Calculated properties

1. MnTiO4 (Cmmm), +0.8% biaxial strain in the (100) plane: CHGNet 0.3.0 (machine-learned potential) volume 10 Å^3/atom
2. HfSi₅N₈ (R3̄m): SevenNet-l3i5+D3(BJ) (machine-learned potential) volume 9 Å^3/atom
3. SnGe3Si2N8 (Pm), +1% biaxial strain in the (001) plane: PBE+D3(BJ) volume 13 Å^3/atom
4. GeSiN₂O (Cm): SevenNet-0+D3(BJ) (machine-learned potential) volume 13 Å^3/atom
5. Ba₂SnPbO₆ (Fm3̄m): PET-MAD-S 1.6+D3(BJ) (machine-learned potential) volume 15 Å^3/atom
6. LuLaRu6Si4 (P6/mmm), -3% biaxial strain in the (0001) plane: r²SCAN volume 16 Å^3/atom
7. ilmenite AgSbO₃: r²SCAN volume 14 Å^3/atom [experiment: AgSbO3 (Fd-3m): volume = 13.44 Å³/atom (298 K, diffraction)]
8. KHClF (Ima2): GGA-PBEsol volume 19 Å^3/atom
9. Mo2SSe3 (P-3m1): rVV10 volume 21 Å^3/atom
10. B₆O (R3̄m), ε_[11̄00] = +0.8%, uniaxial: PET-MAD-S 1.6+D3(BJ) (machine-learned potential) volume 7 Å^3/atom [experiment: unstrained B6O (R-3m): volume = 7.34 Å³/atom (diffraction)]
11. Sn2SSe3 (P-3m1), P-3m1 order with 12% unlike pairs: PBEsol+D3(BJ) (remark: doubtful: it relaxed to a cell whose proportions differ from the given one's by over 8%) volume 23 Å^3/atom
12. PdNiGe₂ (P2₁/m), ε_[010] = -1.5%, uniaxial: GGA-PBEsol volume 14 Å^3/atom
13. BaSnS₃ (P6₃/mmc): GGA-PBEsol volume 25 Å^3/atom
14. rock-salt ScAs (Fm-3m), +1% biaxial strain in the (001) plane: LDA volume 20 Å^3/atom [experiment: unstrained ScAs (Fm-3m): volume = 20.39 Å³/atom (diffraction)]
15. GaBN₂ (R3m), under 10 GPa pressure: PET-OMat-S (machine-learned potential) volume 8 Å^3/atom
16. titanite (CaTiSiO₅) (C2/c): rigid-ion Morse (force field) volume 12 Å^3/atom [experiment: volume = 11.43 Å³/atom (diffraction)]
17. Hf2CN (Pm): CHGNet 0.3.0 (machine-learned potential) volume 12 Å^3/atom
18. Co6Pd (P-3m1), -0.75% biaxial strain in the (0001) plane: GGA-PBEsol volume 11 Å^3/atom
19. Sn₂OF₂ (C2/m), biaxially strained by -1.6% in the (100) plane: rev-vdW-DF2 volume 18 Å^3/atom [experiment: unstrained Sn2OF2 (C2/m): volume = 18.87 Å³/atom (diffraction)]
20. Ge₃Si₅C₄ (P3m1), under 1.5 GPa pressure: LDA volume 14 Å^3/atom
21. TiWO₅ (I4mm), under 6 GPa pressure: GGA-PBE volume 17 Å^3/atom
22. KScSn2O6 (Amm2), at 8 GPa: PET-OMat-S+D3(BJ) (machine-learned potential) volume 13 Å^3/atom
23. Ta₃VTe₈ (P3m1): PBE+D3(BJ) volume 25 Å^3/atom
24. In3SbSe3Te3 (Cm): GGA-PBEsol volume 28 Å^3/atom
25. MgVAsO6 (Cm), at 1.5 GPa: PET-OMAD-S (machine-learned potential) volume 11 Å^3/atom
26. PtGe₃SSe₃ (R3m): GGA-PBE volume 21 Å^3/atom
27. Zr₃Si₃N₈ (R3̄m): PET-OMAD-S (machine-learned potential) volume 11 Å^3/atom
28. Sc3InGa2N6 (C2/m), C2/m order with 53% unlike pairs: r²SCAN volume 11 Å^3/atom
29. GaAlAs₂ (P3m1): GGA-PBEsol volume 23 Å^3/atom
30. TaAs (I4₁md): GGA-PBE volume 18 Å^3/atom
31. Sr₄ZrTi₃O₁₂ (Pmmm), biaxially strained by -0.5% in the (010) plane: GGA-PBEsol volume 12 Å^3/atom
32. SnGeSi₄N₈ (Pm), biaxially strained by -1% in the (001) plane: GFN1-xTB (tight binding) volume 12 Å^3/atom